Calculated properties

Ti4CN3 [P-3m1, trigonal]
functional: MACE-MPA-0 (machine-learned potential)
remark: without LO-TO splitting
highest zone-center phonon frequency: 630 cm-1

NaLiBi2O6 [R3, rhombohedral]
functional: MACE-MPA-0 (machine-learned potential)
formation energy: -1.33 eV/atom

Hg4CBr4 [I4/mmm, tetragonal]
functional: LDA
volume: 20.1 Å³/atom

NbN [Fm-3m], at 2.5 GPa
functional: WC
calculated band gap: 0.00 eV
measured: NbN (δ, cubic, Fm-3m) at ambient pressure: band gap 0 eV (a metal, no gap)

NbAs2 [C2/m, monoclinic], started as C2
functional: PET-OMat-S (machine-learned potential)
formation energy: -0.48 eV/atom

InGaS2 [R3m]
functional: SevenNet-0+D3(BJ) (machine-learned potential)
volume: 23.8 Å³/atom

GaAlN2 [Cm], -1% biaxial strain in the (100) plane
functional: PET-OMat-S (machine-learned potential)
energy relative to the unstrained cell: 2.556 meV/atom
mean in-plane stress, positive in tension: -3.721 GPa

PdNiGe [P4/nmm, tetragonal], +3% biaxial strain in the (001) plane, other dimensions held
functional: GGA-PBEsol
mean distance to the nearest neighbour: 2.417 Å
shortest distance from Pd to its first shell of neighbours: 2.472 Å
longest distance from Pd to its first shell of neighbours: 3.151 Å

cubic CsPbCl3 [Pm-3m]
functional: PET-OMat-S (machine-learned potential)
volume: 37.7 Å³/atom
measured: volume 35.22 Å³/atom (diffraction)

Ag2CoAl [P3m1, trigonal], at 2.5 GPa
functional: MACE-MPA-0 (machine-learned potential)
volume: 15.0 Å³/atom

Y2ScAlO6 [P-6m2, hexagonal]
functional: SevenNet-l3i5 (machine-learned potential)
remark: without LO-TO splitting
highest zone-center phonon frequency: 766 cm-1

hexagonal BN, -1% biaxial strain in the (0001) plane
functional: rev-vdW-DF2
lowest optical phonon at the zone centre (negative if imaginary): 34.08 cm⁻¹

B3ScAl2N6 [P31m, trigonal]
functional: HSE06
calculated band gap: 4.93 eV

Li2NbSbSe6 [R-3, rhombohedral]
functional: PET-OMAD-S (machine-learned potential)
elastic constant C44: 22.93 GPa
Poisson's ratio (Hill average): 0.306
longitudinal speed of sound in a polycrystal: 3.462 km/s
transverse speed of sound in a polycrystal: 1.830 km/s
elastic Debye temperature: 218.7 K

ZnCd3O4 [P-43m], +2.25% uniaxial strain along [001]
functional: MACE-MPA-0 (machine-learned potential)
volume: 15.7 Å³/atom

AlB5P6 [Amm2, orthorhombic], at 1.5 GPa
functional: GGA-PBE
density of states within about 0.4 eV of the Fermi level: 0.078 states/eV per atom

HfSiC2 [P3m1, trigonal], on the lattice of TiSiC2
functional: GGA-PBE
hole mass (harmonic mean over directions): 1.898 m_e

SrZnSn2O6 [R3, rhombohedral]
functional: GGA-PBE
calculated band gap: 1.40 eV

Re3O4 [R-3m, rhombohedral]
functional: GGA-PBE
density of states within about 0.4 eV of the Fermi level: 0.447 states/eV per atom

Ni2Si [Fm-3m, cubic]
functional: PET-OMat-S (machine-learned potential)
formation energy: -0.40 eV/atom
measured: Ni2Si (Pnma): formation enthalpy -33.6 kcal/mol (298 K)

InAlPSb [P3m1], +0.75% biaxial strain in the (11-20) plane
functional: PET-OMAD-S (machine-learned potential)
volume: 27.4 Å³/atom

Ti2PtNiSi2 [P2_1/m, monoclinic]
functional: SCAN
density of states within about 0.4 eV of the Fermi level: 0.450 states/eV per atom

ZrWN2 [R-3m, rhombohedral]
functional: GGA-PBEsol
density: 11.69 g/cm³
mean distance to the nearest neighbour: 2.192 Å
lattice constant a: 3.147 Å
lattice constant c: 15.05 Å
mean distance from the W site to its 6 nearest neighbours: 2.176 Å

Mg2SiO4 [P-3m1], -1% uniaxial strain along [0001]
functional: GGA-PBEsol
remark: without LO-TO splitting
highest zone-center phonon frequency: 970 cm-1
measured: unstrained Mg2SiO4 (spinel, Fd-3m): highest zone-centre phonon 837 cm⁻¹ (powder, micro-Raman)